* tetragonal Mg3Y2Mn in P4/mmm, tetragonal: MACE-MPA-0 (machine-learned potential) V/N 24 Å^3/atom
* tetragonal BaCa2PAs in P4mm, tetragonal: r2SCAN-L V/N 36 Å^3/atom
* orthorhombic Rb2PdTeSe in Imm2, orthorhombic: PBEsol V/N 31 Å^3/atom
* half-Heusler HfIrBi in F-43m: PET-OMat-S (machine-learned potential) V/N 22 Å^3/atom
* MgCdPt2In2 in P-4m2, -2% biaxial strain in the (001) plane: HSE06 V/N 21 Å^3/atom
* hexagonal FeGa in P6/mmm, hexagonal: HISS (remark: doubtful) V/N 16 Å^3/atom [lab value: FeGa (R-3m): volume = 13.33 Å³/atom (diffraction)]
* orthorhombic ordered SnS0.25Se0.75 in Pmmm, orthorhombic: r2SCAN V/N 26 Å^3/atom
* BaZnGa2Al in I-4m2: LDA V/N 21 Å^3/atom
* tetragonal In2SnS in I-42d, tetragonal: PBEsol+D3 V/N 30 Å^3/atom
* HgZn3Se2Te2 in Pm: BEEF-vdW V/N 29 Å^3/atom
* trigonal HfNb3V2N6 in P3m1, trigonal: r2SCAN V/N 10 Å^3/atom
* Ni2Al in Cmc21, at 10 GPa: r2SCAN-L V/N 11 Å^3/atom
* cubic PbZn3Te4 in P-43m, cubic: mBEEF V/N 33 Å^3/atom
* monoclinic TaV2CN2 in Cm, monoclinic: r2SCAN V/N 10 Å^3/atom
* tetragonal MgSc4Zr in P4/mmm, tetragonal: HSE06 V/N 24 Å^3/atom
* cubic Pd3Hf in Pm-3m, cubic: PBEsol V/N 15 Å^3/atom [lab value: Pd3Hf (P63/mmc): volume = 15.57 Å³/atom (diffraction)]
* orthorhombic SrSn4Se2S3 in Immm, orthorhombic: vdW-DF2 V/N 29 Å^3/atom
* rhombohedral ordered Mg0.4Cd0.6Se0.6Te0.4 in R3m, rhombohedral: r2SCAN V/N 30 Å^3/atom
* cubic Fe2TaGe in Fm-3m, cubic: PBEsol V/N 13 Å^3/atom
* 2H-gallium(II) sulfide: vdW-DF-C09 V/N 21 Å^3/atom [lab value: volume = 21.57 Å³/atom (diffraction)]
* monoclinic Rb2NaInI2Cl2 in P2/m, monoclinic: HSE06 V/N 40 Å^3/atom
* cubic VRhSn in F-43m, cubic: r2SCAN V/N 18 Å^3/atom
* tetragonal SrTiPd2Al in I-4m2, tetragonal: rVV10 V/N 21 Å^3/atom
* monoclinic Al2B2SbAs3 in Cm, monoclinic: PBEsol V/N 19 Å^3/atom